1. orthorhombic NiCo2Si6 (space group Immm), (1 0 0)-oriented surface, 7.5 Å slab: DFT (PBE) work function 5.01 eV
2. monoclinic VCa2N3 (space group C2/c), (0 0 1)-oriented surface, 11.5 Å slab: r2SCAN meta-GGA surface energy 1.20 J/m²
3. monoclinic SnZrSe4 (space group P2/m), nanosheet, 2-layer: PBE+D3(BJ) cleavage energy 0.41 J/m²
4. Sn2GeSSe5, point defect In_Sn (next to 2 S and 4 Se) in a sheet, 16.7% In-doped: HSE06 hybrid DFT (remark: doubtful) net spin moment of the cell 1 μB
5. tetragonal HfCo2Si2 (space group I4/mmm), point defect Co_Hf^{0}, 25-atom supercell, referenced to the pure elements: DFT (PBEsol) formation energy 3.69 eV
6. PtSn2S4Se2, point defect Sb_Se in a sheet, sublattice concentration 1/6: DFT (PBE) substitution energy 1.26 eV
7. HInO2 (space group Pmn21): DFT (PBE) calculated smallest direct gap 1.753 eV [expt.: optical gap 3.7 eV (at an unstated temperature, by diffuse reflectance, on a powder)]
8. rhombohedral TaYC2 (space group R-3m), point defect Hf_Ta, sublattice concentration 1/7: DFT-LDA lattice constant a 3.264 Å, lattice constant c 16.53 Å, mean distance from the doped site to its 6 nearest neighbours 2.276 Å, change in volume per atom 0.987 %
9. zabuyelite (Li2CO3) (space group C2/c), (001) surface, 11.5 Å film: r2SCAN meta-GGA electron affinity 0.66 eV
10. monoclinic Ga3AlSc2N6 (space group C2/m): DFT (PBE) (remark: doubtful) mean electron effective mass 0.63 electron masses
11. orthorhombic CsI3 (space group Pnma), (0 0 1)-oriented surface, 10.5 Å slab: DFT (PBE) ionization potential 6.02 eV
12. monoclinic NbVSe4 (space group P2/m), nanosheet, 2-layer: PBE+D3(BJ) mean distance to the nearest neighbour 2.517 Å, height between the outermost atoms 9.364 Å, mean spacing of the layers 6.043 Å